DFT results

Compound & Space group & Case & Theory & Remark & Result & observed \\
\hline
Hg2Zn2S3Se & P3m1 & - & SevenNet-l3i5 (machine-learned potential) & - & C44 15.09 GPa; VRH Poisson's ratio 0.356; polycrystalline longitudinal sound velocity 3.515 km/s; polycrystalline transverse sound velocity 1.660 km/s; Debye characteristic temperature from elastic data 191.9 K & - \\
Se4SnV & #156 & -1% biaxial strain parallel to (0001) & PBE+D3(BJ) & - & V/N 22.4 A^3/atom & - \\
Bi2Te3 & - & sheet, ε_biax = -0.5% in plane & MS2 & - & VBM depth below vacuum 5.44 eV & - \\
A15 SbV3 & - & - & DFT-PBEsol & - & V/N 14.5 A^3/atom & volume 14.71 Å³/atom (diffraction) \\
B2 CuPd & - & - & DFT-PBEsol & - & V/N 13.0 A^3/atom & volume 13.34 Å³/atom (diffraction) \\
AuCl2Na & #123 & - & DFT-PBE & - & density of states within about 0.2 eV of the Fermi energy 0.131 states/eV per atom & - \\
MgO3Ti & #8 & - & DFT-r2SCAN & - & length of lattice vector a 13.12 Å; lattice parameter b 2.992 Å; length of lattice vector c 5.006 Å; ρ 4.061 g cm⁻³; mean NN distance 1.936 Å; interaxial angle β in the conventional cell 90.82 degrees & MgO3Ti (R-3): density 3.85 g/cm³ \\
ordered W0.25Mo0.75Te2 & #44 & uniaxial [100] strain of -0.75% & rev-vdW-DF2 & - & length of lattice vector a 3.509 Å; lattice parameter b 28.17 Å; length of lattice vector c 6.132 Å; ρ 8.177 g cm⁻³; mean NN distance 2.729 Å; shortest Mo–neighbor distance in the first coordination shell 2.728 Å & - \\
AlBaHSi & #156 & +1% biaxial (0001) strain at constant perpendicular cell length & DFT-PBE & - & electron effective mass m* 0.33 m₀ & - \\
Li4O4Ti & #63 & uniaxial [001] strain of -0.5% & DFT (LDA) & doubtful & hole effective mass (harmonic mean over directions) 2.323 m₀ & - \\
FePd2Pt3 & #47 & constrained to the FePt3Ni2 lattice & DFT-PBE & - & mean NN distance 2.643 Å; average Pd-site bond length (12 nearest neighbors) 2.697 Å & - \\
NbW5 & #65 & - & DFT-PBEsol & - & V/N 15.9 A^3/atom & - \\
Pt5NiGe3Si & Amm2 & -1% uniaxial strain along [100] & DFT-PBEsol & - & density of states within about 0.2 eV of the Fermi energy 0.414 states/eV per atom; strain energy 0.975 meV/atom; longitudinal stress in uniaxial tension (+) or compression (−) -2.115 GPa & - \\
NaRb5Se3 & #189 & - & DFT-PBEsol & without LO-TO splitting & highest-frequency Γ mode without LO–TO splitting 235 cm^-1 & - \\
beta-GaS & P63/mmc & -2.25% biaxial strain in the (0001) plane, other dimensions held & PBE+D3(BJ) & - & calculated minimum direct band gap 2.165 eV & unstrained GaS (P63/mmc): smallest direct gap 3.05 eV \\
TiVSi4 & Amm2 & -1.5% uniaxial strain along [001] & DFT-PBE & - & V/N 13.7 A^3/atom & - \\
Ge4PbSe3Te2 & #160 & - & DFT-r2SCAN & - & length of lattice vector a 4.108 Å; length of lattice vector c 54.48 Å; ρ 6.194 g cm⁻³; mean NN distance 2.768 Å; shortest Ge–neighbor distance in the first coordination shell 2.682 Å; maximum first-shell Ge–neighbour separation r_max 3.238 Å & - \\
Bi8CdNi & #21 & - & PET-OMat-S (machine-learned potential) & without LO-TO splitting & highest-frequency Γ mode without LO–TO splitting 136 cm^-1 & - \\
zinc-blende AlP & F-43m & - & GW (G₀W₀@PBE) & - & calculated bandgap energy 2.37 eV & band gap 2.5 eV \\
BrNNi2 & #156 & - & DFT-PBE & - & density of states within about 0.2 eV of the Fermi energy 0.972 states/eV per atom & - \\
AsGa3PSb & #44 & - & DFT-PBE & - & heat of formation -0.27 eV per atom & - \\
KMnP2S7 & #5 & - & PET-OMat-S (machine-learned potential) & - & heat of formation -0.53 eV per atom & - \\
Al4Ni3 & #12 & - & DFT-PBE & - & length of lattice vector a 11.44 Å; lattice parameter b 3.883 Å; length of lattice vector c 4.787 Å; ρ 4.650 g cm⁻³; mean NN distance 2.416 Å; interaxial angle β in the conventional cell 107.5 degrees & - \\
AlBi2FeO6 & #148 & +2% biaxial strain parallel to (0001) & DFT-r2SCAN & - & maximum local spin moment 4.113 μ_B & - \\
CuGaS2 & #40 & - & SevenNet-0+D3(BJ) (machine-learned potential) & - & V/N 18.4 A^3/atom & CuGaS2 (I-42d): volume 18.72 Å³/atom (diffraction) \\
ThCr2Si2-type BaPd2As2 & I4/mmm & started as I4/mmm & DFT-PBE & doubtful: it includes the strain energy of another functional's geometry & ΔE relative to P4/mmm 9.34 meV/atom & - \\
GaInN3Y & #44 & - & PET-OMAD-S (machine-learned potential) & - & V/N 12.2 A^3/atom & - \\
SeTeW & - & sheet, ε_biax = +4.5% in plane & DFT-PBE & - & mean NN distance 2.652 Å; thickness t measured between outermost atomic centres 3.384 Å; shortest W–neighbor distance in the first coordination shell 2.602 Å; maximum first-shell W–neighbour separation r_max 2.754 Å & - \\
FLi & #225 & - & HSE06@PBE & - & calculated minimum direct band gap 12.16 eV & band gap 14.2 eV (single crystal, direct) \\
ScTaO4 & Cmmm & - & GW (G₀W₀@LDA) & - & calculated bandgap energy 4.21 eV & - \\
2H delafossite CuInO2 & - & +0.8% biaxial strain parallel to (11-20) & DFT-PBE & - & strain energy 1.251 meV/atom; ⟨σ∥⟩ (tension positive) 1.940 GPa & - \\
MgN2Sn & #156 & - & DFT-PBE & doubtful & Voigt–Reuss–Hill shear modulus 56.87 GPa; Young's modulus E in the Hill approximation 146.3 GPa; C11 204.6 GPa; C12 86.15 GPa; C13 63.01 GPa; C33 194.1 GPa & - \\